DFT results

Formula; Symmetry; Case; Functional; Remark; Result; measured
Au2InSn(100) slab; No. 31; 6.1 Å thick film; DFT (PBEsol); -; "average nearest-neighbor distance 2.752 angstrom; z_max − z_min of the slab's atomic positions 4.422 angstrom; shortest interatomic distance 2.735 angstrom"; -
GeSi4C5; No. 119; -; DFT (PBE); -; "unit cell dimension a 3.135 angstrom; c 22.15 angstrom"; -
VSn2S2Se4; C2/m; sheet, 1 layer; DFT (PBEsol); -; work function 5.73 eV; -
Cs2AgBi; Cmcm; -; DFT (PBE); -; m_e* 0.19 m₀; -
HfSiC2; No. 156; -; PET-OMAD-S (machine-learned potential); -; min. optical phonon freq. at Γ (imag. as negative) 144.1 cm-1; -
Ag2Ta2S3Te3; Amm2; Pb substituting for Ag, 1 in 6; PET-OMAD-S (machine-learned potential); -; ΔE_sub 0.10 eV; -
Ba3Al2Si2; Immm; (010) surface, 12.5 Å film; DFT (PBE); -; near-Fermi-level density of states (DOS, window half-width ≈ 0.2 eV) 0.605 states/eV per atom; -
SiO2; Cc; (010) surface, 4.4 Å film; RPBE; doubtful: it includes the strain energy of another functional's geometry; surface formation energy 0.49 J m⁻²; SiO2 (amorphous): mean surface energy 0.27 J/m² (surface enthalpy)
matlockite PbFCl(100) slab; -; 10.0 Å thick film; DFT (PBEsol); doubtful: it includes the strain energy of another functional's geometry; surface formation energy 0.33 J m⁻²; -
Hf3ScN4; Pm-3m; -; r2SCAN meta-GGA; doubtful; near-Fermi-level density of states (DOS, window half-width ≈ 0.4 eV) 0.255 states/eV per atom; -
BaPtSi3; No. 107; neutral Si antisite on the Pt site, supercell size: 25 atoms; DFT (PBE); -; near-Fermi-level density of states (DOS, window half-width ≈ 0.4 eV) 0.270 states/eV per atom; -
PdNiSi2(100) slab; No. 31; 5.1 Å thick film; r2SCAN meta-GGA; doubtful: it includes the strain energy of another functional's geometry; surface formation energy 1.51 J m⁻²; -
monoclinic Li2ZrO3(010) slab; -; 9.1 Å thick film; r2SCAN meta-GGA; -; computed electronic band gap 3.54 eV; bulk Li2ZrO3 (C2/c): smallest direct gap 5.5 eV (powder, UV-vis diffuse reflectance)
MgAl; P2/m; Li substituting for Mg (13-fold site), 16.7% Li; DFT (PBE); -; near-Fermi-level density of states (DOS, window half-width ≈ 0.4 eV) 0.385 states/eV per atom; -
BaCaAl7Ga; No. 3; -; DFT-LDA; doubtful: it includes the strain energy of another functional's geometry; formation energy from the elements -0.24 eV per atom; -
TiTaCo6; No. 123; -; PET-OMat-S (machine-learned potential); -; average volume per atom 11.7 Å^3/atom; -